First-principles data

Q: What does WC give for CoSi2 [I4/mmm] (remark: doubtful: it includes the strain energy of another functional's geometry)?
A: The total energy relative to the CaF₂-type structure is 366.3 meV/atom.

Q: What does SevenNet-l3i5 (machine-learned potential) give for Fe₃Pd₂ [P4/mmm]?
A: The ΔEf is -0.11 eV/atom.

Task: estimate the PBEsol result for Sn₃Ge₃N₈ [Pm] (ε_biax = -1.5% in the (001) plane).
Answer: conduction-band effective mass 0.17 mₑ

Measurements on RhTe (P63/mmc) find a volume of 19.51 Å³/atom (diffraction).
Q: What does r2SCAN give for NiAs-type rhodium monotelluride?
A: The cell volume per atom is 20.1 Å3/atom.

Q: What does GFN1-xTB (tight binding) give for TaNbMo₂S₈ [Imm2] (ε_biax = +1% in the (010) plane)?
A: The cell volume per atom is 17.5 Å3/atom.

Q: What does PBEsol give for WCoGe [P6̄2m] (ε_biax = -3% in the (101̄0) plane)?
A: The cell volume per atom is 12.9 Å3/atom.

Task: estimate the PBE result for Pb2SSe [P21/m] (+2.4% uniaxial strain along [001], other dimensions held) (remark: doubtful).
Answer: conduction-band effective mass 0.15 mₑ

Q: What does PBEsol give for Mg₃Se₂S [Cmc2₁] (+1.5% equibiaxial strain in (010), other strain components zero)?
A: The conduction-band effective mass is 0.21 mₑ.

Task: estimate the GW (G₀W₀@PBE) result for InAl₅P₆ [P3m1].
Answer: calculated min. direct gap 2.562 eV

Q: What does PBE give for Al₂PAs [Cm] (ε_biax = +1.6% in the (001) plane)?
A: The calculated electronic band gap is 1.44 eV.

Q: What does GFN1-xTB (tight binding) give for GaB5As6 [Pmm2] (-3% uniaxial strain along [001])?
A: The cell volume per atom is 14.4 Å3/atom.

Task: estimate the PET-OMAD-S (machine-learned potential) result for LaRu3SiSb [P-6m2].
Answer: cell volume per atom 18.0 Å3/atom